In2PAs in P-4m2 was studied in rSCAN, where its computed min. direct gap equals 0.500 eV.

In2GaP2As in Imm2 was studied in GW (G0W0@PBEsol), where its computed E_gap equals 1.16 eV.

NiCu in C2/m (+2.4% shear strain between [001] and [010]) was studied in PBE, where its electronic density of states near the Fermi level (within about 0.2 eV) equals 1.078 states/eV per atom, its mean magnitude of the group velocity on the Fermi surface equals 2.368 10⁵ m/s, its spin polarisation in the vicinity of the Fermi level equals -39.77 %, its maximum spin magnetic moment on a single atom equals 0.195 Bohr magnetons, its E(ε) − E(0) equals 1.568 meV per atom and its shear stress σs equals 1.841 GPa.

Within WC, Au9InSn2 in P2 ((001) biaxial strain, ε = +2.4%) is found to have an electronic density of states near the Fermi level (within about 0.4 eV) of 0.324 states/eV per atom.

Within LDA, MnCoPt3Ni3 in P-4m2 is found to have an atomic volume of 12.1 Å3/atom.

vacancy-ordered double perovskite Cs2SnBr6 in Fm-3m was studied in PBE+D3(BJ), where its atomic volume equals 35.9 Å3/atom.

Within MACE-MPA-0 (machine-learned potential), BaPd5 in P6/mmm is found to have a G_VRH of 39.00 GPa, a Young's modulus (Voigt–Reuss–Hill average) of 101.5 GPa, a C11 of 122.4 GPa, a C12 of 60.05 GPa, a C13 of 62.90 GPa and a C33 of 157.4 GPa.

Within PBE+D3, rock salt SrS in Fm-3m is found to have an atomic volume of 27.1 Å3/atom. Measurements on it find a volume of 27.14 Å³/atom (diffraction).

TiWO5 in Amm2 was studied in PBEsol, where its volumetric mass density equals 5.715 g cm⁻³, its average distance from each atom to its closest neighbor equals 1.883 Å, its lattice parameter a equals 3.760 Å, its unit-cell edge length b equals 3.801 Å, its unit-cell parameter c equals 12.67 Å and its average Ti-site bond length (5 nearest neighbors) equals 1.933 Å.

GeSi3 in P21/m (3 GPa) was studied in HSE03, where its computed E_gap equals 0.65 eV.

Within PBE, HgCd3S3Se in P3m1 is found to have an atomic volume of 27.1 Å3/atom.

HfTaC in P3m1 was studied in SevenNet-l3i5 (machine-learned potential) (remark: without LO-TO splitting), where its highest-frequency Γ mode without LO–TO splitting equals 557 cm⁻¹.

Cs2FCl in R-3m ((0001) biaxial strain, ε = +2.4%) was studied in r²SCAN, where its computed E_gap equals 5.66 eV.

r-BN was studied in rVV10, where its C33 equals 36.69 GPa, its C44 equals 5.09 GPa and its VRH Poisson's ratio equals 0.221. In experiments on BN (cubic, F-43m), the Poisson's ratio is 0.12 (polycrystal, 298 K).

Co4PtNi2Al in R-3m was studied in PET-OMat-S (machine-learned potential), where its minimum optical phonon frequency ω_min at the Γ point (imaginary modes negative) equals 83.69 cm⁻¹.

SnGe in Imm2 ((010) biaxial strain, ε = +1%) was studied in GFN1-xTB (tight binding), where its atomic volume equals 28.7 Å3/atom.